- Ba2LaFeO6 (space group Fm-3m, cubic): MACE-MPA-0 (machine-learned potential) (remark: not the ground state) volume 15.3 Å³ per atom
- fluorite CeO2, Lu replacing Ce, sublattice concentration 1/16: r2SCAN meta-GGA lattice constant a 5.428 Å, mean distance from the doped site to its 8 nearest neighbours 2.339 Å, change in volume per atom -0.502 %
- Ag4CuAl3 (space group P2/m, monoclinic): N12 density of states within about 0.2 eV of the Fermi level 0.254 states/eV per atom
- Rb2HfF6 (space group P-3m1, trigonal), Cs replacing Rb, sublattice concentration 1/6: DFT-LDA (remark: doubtful: it includes the strain energy of another functional's geometry) substitution energy -0.04 eV
- PtPd2Ge4 (space group R-3m, rhombohedral): BEEF-vdW density of states within about 0.4 eV of the Fermi level 0.362 states/eV per atom
- EuSeO3Cl (space group Pnma, orthorhombic), neutral O vacancy (2-fold site), 24-atom host supercell: DFT (PBEsol) density of states within about 0.4 eV of the Fermi level 1.401 states/eV per atom, spin polarisation near the Fermi level 96.06 %, net spin moment of the cell 26 μB, largest spin moment on one atom 6.306 μB
- Li4LaSb3O8 (space group I4mm, tetragonal): DFT (PBEsol) (remark: doubtful: the gap is so narrow that the bands may be inverted) hole mass (harmonic mean over directions) 0.426 m_e
- AgAu2Ge (space group Cmcm, orthorhombic): r2SCAN meta-GGA density of states within about 0.4 eV of the Fermi level 0.296 states/eV per atom
- RhCu5 (110) (space group P4/mmm, tetragonal), 5.5 Å slab: r²SCAN+rVV10 work function 4.78 eV
- Ba2WO5 (space group Pnma, orthorhombic), Cs replacing Ba (site 1 of 2), sublattice concentration 1/8: r2SCAN meta-GGA lattice constant a 7.402 Å, lattice constant b 5.786 Å, lattice constant c 11.78 Å, mean distance from the doped site to its 10 nearest neighbours 2.985 Å, change in volume per atom 2.777 %
- SrMgSn (space group Pnma, orthorhombic): DFT-LDA volume 27.8 Å³ per atom [experiment: volume 29.35 Å³/atom (diffraction)]
- AgAuS2 (space group P-1, triclinic), Cu replacing Ag, sublattice concentration 1/9: PET-OMAD-S (machine-learned potential) substitution energy -0.01 eV
- Ta4Nb3N7 (space group P-6m2), C substituting for N (site 4 of 4), 3.57% C: r²SCAN+D3(BJ)-ATM (remark: doubtful) net spin moment of the cell 0.001 μB, largest spin moment on one atom 0.000 μB
- chalcopyrite CdSnAs2, Te replacing Sn, sublattice concentration 1/8: r2SCAN meta-GGA computed gap between filled and empty levels 0.000 eV
- K2AgAuTe2 (space group P-6m2, hexagonal): MACE-MPA-0 (machine-learned potential) energy of formation -0.69 eV per atom
- CsRb4Br5 (space group I4/mmm): vdW-DF-C09 computed band gap 4.24 eV
- TiAlMo12 (space group P2/m, monoclinic): vdW-DF-C09 density of states within about 0.4 eV of the Fermi level 0.629 states/eV per atom
- CoNi2Sn4 (001) (space group C2/m, monoclinic), 5.0 Å slab: HSE06 hybrid DFT computed band gap 0.00 eV
- MgMoF6 (space group R-3), neutral Ar interstitial, 32-atom cell: DFT (PBEsol) largest shift of a host atom 0.174 Å
- Ca2NCl (11-20) (space group P6_3/mmc, hexagonal), 3.6 Å slab: r²SCAN+D3(BJ) (remark: doubtful: it includes the strain energy of another functional's geometry) surface energy 0.89 J/m²
- Ca2Au10AlGa (space group P-4m2, tetragonal): HSE06 hybrid DFT density of states within about 0.4 eV of the Fermi level 0.256 states/eV per atom
- LaAuIn (110) (space group Pnma, orthorhombic), 8.1 Å slab: r²SCAN+SOC work function 3.30 eV
- TaW3S5Se3 (space group P1), neutral Se vacancy (site 1 of 3), 24-atom cell: GFN1-xTB (tight binding) density of states within about 0.4 eV of the Fermi level 0.276 states/eV per atom
- AgCrO3F (space group C2/m), N substituting for O (1-fold site), 16.7% N: PBEsol+DMFT largest lasting moment of a d shell in the paramagnet 0.075 μB, largest instantaneous moment of a d shell 1.692 μB